DFT results

Compound  Symmetry  System  Method  Cell volume per atom [A^3/atom]  experimental value
SnGe₂Si₅  Pmm2  -3.6% equibiaxial strain in (100)  DFT-PBEsol  21.2  -
Ta₃W₅  Im-3m  -  DFT-r2SCAN  16.5  -
BaInAs  P3m1  -  DFT-r2SCAN  33.1  -
ZrPd3Au2  Cmmm  -1% biaxial strain in the (001) plane  DFT-r2SCAN  16.4  -
AgRhTe2  R-3m  -  DFT-PBEsol  26.6  -
Ba₄Pb₂BiAsSb₂  Pm  -  PET-MAD-S 1.6 (machine-learned potential)  41.2  -
Si11C  P3m1  -  DFT-HSE06  18.4  -
Ru₂InSn  P4/mmm  -  BEEF-vdW  17.0  -
SrLaAu2P2  P-3m1  -1.2% uniaxial strain along [11-20]  PET-OMAD-S (machine-learned potential)  22.1  -
SrNiSi₂  R3m  -  DFT-PBEsol  18.9  -
Ag5Sn  R32  +3.6% biaxial strain in the (10-10) plane  vdW-DF-cx  18.8  -
Sn₂PtS₃Se₃  Cm  1 GPa  vdW-DF2  25.1  -
LiIrS₂  P-3m1  -  r2SCAN+D3(BJ)-ATM  15.6  -
PtGe₃S₄Se₂Te₂  P1  -  r2SCAN+D3(BJ)  22.4  -
SnPtSe₄  Imma  -  DFT-PBEsol  25.0  -
L12 HfPt₃  -  -1.5% equibiaxial strain in (001)  DFT (LDA)  15.2  unstrained HfPt3 (P63/mmc): volume = 15.83 Å³/atom (diffraction)
GeSH₂  Cm  -  vdW-DF3-opt2  19.1  -
hexagonal Sc₃In  P6₃/mmc  -  r2SCAN+SOC  23.2  volume = 23.13 Å³/atom (diffraction)
Ti2Ru2CN  Imm2  -  PET-OMAD-S (machine-learned potential)  11.7  -
Hg₂SnGeAs₄  I-42m  -  r2SCAN+SOC  26.8  -
SiCO₂Cl  C2/m  -  DFT-r2SCAN  20.3  -
Sc₂HgIn  Fm-3m  -  DFT-r2SCAN  22.0  -
Zr2PdN  R3m  -  DFT-r2SCAN  15.7  -
TiNb2RuN4  P-3m1  -  r2SCAN-L  10.4  -
Sn₃Si₆C  Imm2  2 GPa  DFT-HSE06  21.2  -
10H-silicon carbide  P3m1  uniaxial strain ε = -0.5% along [0001]  DFT (LDA)  10.2  unstrained SiC (P3m1): volume = 10.34 Å³/atom (diffraction)
W₂SiC  Imm2  -  HISS  12.5  -
HgZrF₆  R-3  -  DFT-PBEsol  18.8  -
In₄AlAs₄Sb  R3m  -  mBEEF  28.6  -
TiTaGe  Pmmn  -  DFT-r2SCAN  17.0  -
CaLa₂Te₃  P-3m1  -  PET-OMat-S (machine-learned potential)  33.7  -
Y2IrSi  Amm2  -2% uniaxial strain along [001]  PET-OMat-S (machine-learned potential)  22.0  -